| Compound | Symmetry | Case | Method | Remark | Result | lab value |
|---|---|---|---|---|---|---|
| Al₄ZnMgO₈ | F-43m, #216 | - | SevenNet-l3i5 (machine-learned potential) | without LO-TO splitting | top optical phonon 739 cm-1 | - |
| BiHfSrKO₆ | F-43m, #216 | biaxial ε∥ = +2.25%, (001) plane | vdW-DF-cx | - | volume 15 Å³/atom | - |
| rock-salt hafnium carbide | Fm-3m, #225 | - | DFT (r2SCAN) | doubtful: it includes the strain energy of another functional's geometry | energy of formation -1.1 eV/atom | formation enthalpy -230.1 kJ/mol (298 K) |
| B3 aluminum arsenide | - | biaxial ε∥ = +1.5%, (001) plane | GFN1-xTB (tight binding) | - | volume 22 Å³/atom | unstrained AlAs (F-43m): volume 22.67 Å³/atom (diffraction) |
| cotunnite-type barium hydride | - | - | PBEsol+D3(BJ) | - | mean electron mass 0.57 m_e | - |
| MoWS₄ | - | nanosheet, isotropic in-plane strain of +1.5% | DFT-LDA | - | ionization energy 6.0 eV | - |
| titanium dioxide(B) | C2/m, #12 | - | GFN1-xTB (tight binding) | - | volume 11 Å³/atom | TiO2 (P42/mnm): volume 10.40 Å³/atom (diffraction) |
| SnHf₃O₈ | Pmm2, #25 | uniaxial strain ε = -1% along [100] | DFT (PBEsol) | - | mean electron mass 0.44 m_e | - |
| TaNbC | P3m1 | -0.75% biaxial strain in the (0001) plane | DFT-LDA | - | volume 13 Å³/atom | - |
| InGaY₂N₄ | Cm, #8 | - | PET-OMAD-S+D3(BJ) (machine-learned potential) | - | lowest optical phonon at the zone centre (negative if imaginary) -150.3 cm⁻¹ | - |
| MgSr₂Ge₂O₇ | P-42₁m, #113 | uniaxial strain ε = +1% along [001] | rigid-ion Morse (force field) | - | energy relative to the unstrained cell 0.334 meV/atom; uniaxial stress, positive in tension 0.680 GPa | - |
| TiSiC₂ | P6₃mc, #186 | biaxial ε∥ = -0.8%, (11-20) plane | DFT (PBE) | doubtful | mean electron mass 0.68 m_e | - |